Computed values

At the HSE level, Ni₂Ag₃ in I4/mmm, #139 (remark: doubtful: the cell isn't fully relaxed) shows a near-Fermi-level density of states (DOS, window half-width ≈ 0.2 eV) of 0.283 states/eV per atom, a spin polarisation in the vicinity of the Fermi level of -14.48 % and a max. atomic spin moment m_s of 1.011 μB. According to GGA-PBEsol, Cr₅Ga₂C₃ in R-3m, #166 has an enthalpy of formation of -0.16 eV/atom. At the CAM-B3LYP level, C2H4N2S2 in P21/c shows a calculated smallest direct gap of 6.120 eV. At the GGA-PBEsol level, WMnFeGa in P4₂22, #93 (external pressure of 5 GPa) shows a near-Fermi-level density of states (DOS, window half-width ≈ 0.4 eV) of 0.586 states/eV per atom. At the r²SCAN+D4+SOC level, copper(I) telluride in Cmcm, #63 ((010)-plane biaxial strain: +1%) shows a near-Fermi-level density of states (DOS, window half-width ≈ 0.2 eV) of 0.409 states/eV per atom, a strain energy E_s of 0.548 meV per atom and a direction-averaged in-plane stress σ_ip (positive for tension) of 0.399 GPa. At the LDA level, SrIr₃Ga₂ in P6/mmm, #191 (sheared by +2.25% between the [1-100] and [11-20] axes) shows a calculated E_gap of 0.00 eV. At the GGA-PBEsol level, Ta₄Nb₅ in P-3m1, #164 shows an enthalpy of formation of 0.00 eV/atom. At the MACE-MPA-0 (machine-learned potential) level, WNi₄Pd₂Zn in P-4m2, #115 shows a K_0 of 180 GPa. At the r²SCAN level, Fe14CoCd in Cmmm (+2.4% biaxial strain in the (001) plane) (remark: doubtful) shows a strain energy E_s of 12.36 meV per atom. At the r²SCAN level, Ir₂InB in Cmcm, #63 (ε_[010] = +0.5%, uniaxial) shows an atomic volume of 13.9 Å³/atom. According to r²SCAN, MgCd₂Te₃ in Cc, #9 (ε_[010] = -0.5%, uniaxial) has a calculated E_gap of 1.76 eV. At the GGA-PBEsol level, MgMnO3 in Cmcm (remark: not the ground state; doubtful: the gap is so narrow that the bands may be crossed or inverted) shows a calculated E_gap of 0.09 eV. At the B3LYP level, RbMgCrCl6 in P312 (spins alternating (0001) planes) shows a net magnetic moment μ of 0.00 μ_B/atom. At the r²SCAN level, fluorite-type PtSn₂ shows an atomic volume of 22.7 Å³/atom. As measured, it has a volume of 22.19 Å³/atom (diffraction). According to PET-OMat-S (machine-learned potential), In₃Al₂GaN₅Sb in Cm, #8 has an atomic volume of 16.6 Å³/atom. According to r²SCAN+rVV10, K₂TiN₂ in P-3m1, #164 ((0001)-plane biaxial strain: -1.2%) has an atomic volume of 17.8 Å³/atom. According to r²SCAN+D3(BJ), C₁₈H₈N₄O₂ in C2/m, #12 has an a-axis length of 10.34 Å, a b lattice parameter of 15.96 Å, a c of 3.719 Å, a ρ_calc of 1.694 g/cm³, a mean nearest-neighbour (NN) spacing of 1.201 Å and a conventional-cell β of 94.09 deg. Measurements on it find a = 10.591, b = 16.035, c = 3.802 Å (296 K, X-ray diffraction, on the paper's own axes). According to r²SCAN, B6PBi3Sb2 in P3m1 (+1.6% uniaxial strain along [1-100]) has a strain energy E_s of 2.510 meV per atom and a uniaxial stress (tension positive) of 2.837 GPa. According to r²SCAN, ZrPd2Cu in I4/mmm has an enthalpy of formation of -0.63 eV/atom. At the GGA-PBEsol level, Ce₂FeO₄ in I4/mmm, #139 shows a net magnetic moment μ of 0.51 μ_B/atom. At the GGA-PBEsol level, Sc₆CuAuAl₄ in I4/mmm, #139 shows a near-Fermi-level density of states (DOS, window half-width ≈ 0.4 eV) of 0.711 states/eV per atom, a VRH shear modulus G of 41.50 GPa, a VRH-averaged elastic modulus E of 107.7 GPa, a c11 of 172.7 GPa, a c12 of 21.39 GPa and a c13 of 77.33 GPa. According to LAK, SrCu₄Ge₃ in P4/mmm, #123 (remark: doubtful: it includes the strain energy of another functional's geometry) has an enthalpy of formation of -0.14 eV/atom. At the PET-OMat-S (machine-learned potential) level, NiFe3O6 in Cmmm (-4.5% uniaxial strain along [001]) shows a strain energy E_s of 15.66 meV per atom and a uniaxial stress (tension positive) of -10.56 GPa. According to r²SCAN, Cu₃Ag₃Sn₂Sb₂ in Pm, #6 has an a-axis length of 5.468 Å, a b lattice parameter of 4.270 Å, a c of 8.465 Å, a ρ_calc of 8.457 g/cm³, a mean nearest-neighbour (NN) spacing of 2.687 Å and a conventional-cell β of 98.61 deg.